First-principles data

Al2IBr [C2/m] by GW (G₀W₀@PBEsol) -> calculated smallest valence-to-conduction band gap at the same k-point 1.451 eV
cubic Tl₂CaPbBr₆ [Fm3̄m, cubic] by rSCAN -> calculated band gap 3.27 eV
tetragonal VMo₅Ge₂ [P4̄m2, tetragonal] by MACE-MPA-0 (machine-learned potential) (remark: without LO-TO splitting) -> highest Γ-point phonon frequency 260 1/cm
rock-salt HgSe, starting from the I4/mmm structure by DFT (PBEsol) -> mean atomic volume 22.7 Å^3/atom [experimental value: HgSe (F-43m): volume = 28.07 Å³/atom (diffraction)]
monoclinic LaAlSe₂ [Cm, monoclinic] by evGW0@r²SCAN -> calculated smallest valence-to-conduction band gap at the same k-point 2.049 eV, median energy of optical transitions 5.434 eV
In6AsP5 [P31m], +4.5% shear strain between [11-20] and [1-100] by hybrid DFT (HSE06) -> calculated smallest valence-to-conduction band gap at the same k-point 1.135 eV, strain energy per atom 5.621 meV atom⁻¹, tangential stress 1.534 GPa
monoclinic SrSe₄ [C2/c, monoclinic] by MS-PBEl -> orientationally averaged effective hole mass (harmonic average) 0.607 m₀
SrPbSn2O6 [I-42m], +3% biaxial strain in the (100) plane, other dimensions held by r²SCANh -> calculated smallest valence-to-conduction band gap at the same k-point 2.849 eV, median energy of optical transitions 8.073 eV
orthorhombic SeO₂ [Pmc2₁, orthorhombic], (100)-plane biaxial strain: +1.5%, cell clamped out of plane by HSE06+D3 -> calculated smallest valence-to-conduction band gap at the same k-point 5.561 eV, median energy of optical transitions 9.156 eV, strain energy per atom 0.299 meV atom⁻¹, half-trace of the in-plane stress tensor (compression negative) 0.594 GPa
tetragonal MgAg₂ZrSe₄ [I4̄, tetragonal] by hybrid DFT (HSE06) -> calculated smallest valence-to-conduction band gap at the same k-point 2.975 eV, orientationally averaged effective hole mass (harmonic average) 1.106 m₀, shear modulus (VRH average) 10.57 GPa, E_Hill 29.45 GPa, elastic stiffness constant C11 55.30 GPa, elastic stiffness constant C12 39.82 GPa
hexagonal Ni₅Cu [P6̄m2, hexagonal], (0001)-plane biaxial strain: +1.5% by vdW-DF2 -> net spin moment 0.43 μB per atom
monoclinic FeMnPtPd₂Ni₃ [Pm, monoclinic], at 3 GPa by DFT (PBEsol) -> N(E) within ~0.2 eV of EF 0.947 states/eV per atom, spin polarization near the Fermi level -49.69 %, largest atomic spin magnetic moment 3.390 μB
trigonal Cs₂LiCoI₆ [P3̄m1, trigonal] by DFT (r2SCAN) -> orientationally averaged effective hole mass (harmonic average) 1.023 m₀
Ni4Pt4Cu [I4/mmm], -3% biaxial strain in the (110) plane by MACE-MPA-0 (machine-learned potential) -> mean atomic volume 13.1 Å^3/atom
KOH [R3m] by BLYP (remark: doubtful: the cell is unstable against strain in DFT) -> elastic stiffness constant C11 23.85 GPa, elastic stiffness constant C12 27.73 GPa, elastic stiffness constant C13 8.83 GPa, elastic stiffness constant C33 18.47 GPa, elastic stiffness constant C44 11.68 GPa
rhombohedral Ca₂TiBiO₆ [R3, rhombohedral] by DFT (PBEsol) -> ΔEf -2.54 eV atom⁻¹